Simulation summary

Mo3 N4 Ti1 (P-6m2, no. 187)
functional: MACE-MPA-0 (machine-learned potential)
bulk modulus: 365 GPa

RhCo (R-3m)
functional: PBE
net magnetization: 1.09 μ_B/atom

rhombohedral BiAlO3 (R3c, no. 161), uniaxial strain ∥ [0001]: +1.2%
functional: GLLB-SC
remark: doubtful: the k-points may have missed a band edge, or a crossing of bands
calculated E_g: 5.17 eV

PtPdNi2Ge4 (Pm), +0.75% biaxial strain in the (001) plane
functional: PBEsol
unit cell dimension a: 5.561 Å
cell parameter along the b axis: 3.592 Å
c-axis length: 5.908 Å
D_calc: 9.982 g/cm^3
average nearest-neighbour interatomic distance: 2.415 Å
minimum distance from Pt to its nearest neighbors: 2.413 Å

Ce1 Hf3 Si4 (Pm, no. 6), +1% strain along [100], no Poisson relaxation
functional: r2SCAN
remark: doubtful
DOS near E_F (about ±0.2 eV): 0.582 states/eV per atom

Ag1 Al1 (P-6m2, no. 187)
functional: BLYP
calculated E_g: 0.00 eV

N2 Nb1 Zr1 (Imma, no. 74)
functional: PBE
DOS near E_F (about ±0.4 eV): 0.408 states/eV per atom

As1 Au1 Cl1 Tl1 (P3m1, no. 156), pressurized to 2 GPa
functional: LDA
DOS near E_F (about ±0.2 eV): 0.543 states/eV per atom

Ti2Re2Se7Te (Pm)
functional: SevenNet-0 (machine-learned potential)
remark: doubtful: it includes the strain energy of another functional's geometry
E_form: -0.65 eV per atom

MoPt2-type VNi2
functional: WC
DOS near E_F (about ±0.2 eV): 0.861 states/eV per atom
mean carrier speed at the Fermi energy: 3.470 10⁵ m/s

Al4 N3 P1 (Pm, no. 6), +0.5% (001) biaxial strain
functional: PET-MAD-S 1.6 (machine-learned potential)
E_strained − E_unstrained: 0.570 meV atom⁻¹
mean in-plane stress (negative in compression): 1.462 GPa

Al3 B5 Sb8 (P3m1, no. 156)
functional: r2SCAN
calculated E_g: 0.00 eV

Ba1 In1 P1 (I41md, no. 109), pressurized to 3 GPa
functional: LDA
cell volume per atom: 26.6 A^3/atom

Ag4 Na1 P2 (R-3m, no. 166)
functional: PBEsol
E_form: -0.01 eV per atom

AuBr (P42/ncm), +2.4% biaxial strain in the (001) plane
functional: MACE-MPA-0+D3(BJ) (machine-learned potential)
cell volume per atom: 27.9 A^3/atom
expt.: unstrained AuBr (P42/ncm): volume 28.02 Å³/atom (diffraction)

ordered Ga0.2Al0.8Sb (Cm, no. 8)
functional: PBE
harmonic mean of the directional hole effective masses: 0.131 m₀